Computed values

r2SCAN+D3(BJ) gives MoSSe [Pmmn] a cell volume per atom of 19 Å3/atom. HSE06 gives rhombohedral ScInS<sub>2</sub> (scandium indium sulfide) [#166] a cell volume per atom of 23 Å3/atom. r2SCAN predicts that TaVNi6 [Pmm2] has a cell volume per atom of 11 Å3/atom. r2SCAN gives the potassium lithium lutetium antimonide KLi2LuSb2 [#164] a cell volume per atom of 27 Å3/atom. PET-OMat-S (machine-learned potential) predicts that tetragonal Ir-Cu compound IrCu [#129] has a cell volume per atom of 13 Å3/atom. HSE06 predicts that InGa4As5 [Cm] has a cell volume per atom of 24 Å3/atom. HSE06 predicts that orthorhombic GeO<sub>8</sub>TiZr<sub>2</sub> [#65] has a cell volume per atom of 11 Å3/atom. PET-OMAD-S (machine-learned potential) gives orthorhombic Y-Au compound Y<sub>2</sub>Au [#62] a cell volume per atom of 25 Å3/atom. As measured, Y2Au (Pnma) has a volume of 26.05 Å³/atom (293 K, diffraction). HSE06 gives monoclinic Ag<sub>2</sub>BiKNa<sub>3</sub>Sb [#6] a cell volume per atom of 29 Å3/atom. r2SCAN predicts that rhombohedral Sc-Pd-Zn-In compound Sc<sub>2</sub>Pd<sub>4</sub>ZnIn [#166] has a cell volume per atom of 17 Å3/atom. r2SCAN predicts that Ta2Nb3 [Fmmm] has a cell volume per atom of 18 Å3/atom. PET-OMAD-S (machine-learned potential) predicts that monoclinic La<sub>3</sub>YAu<sub>4</sub>Ge<sub>4</sub> (lanthanum yttrium gold germanide) [#12] has a cell volume per atom of 23 Å3/atom.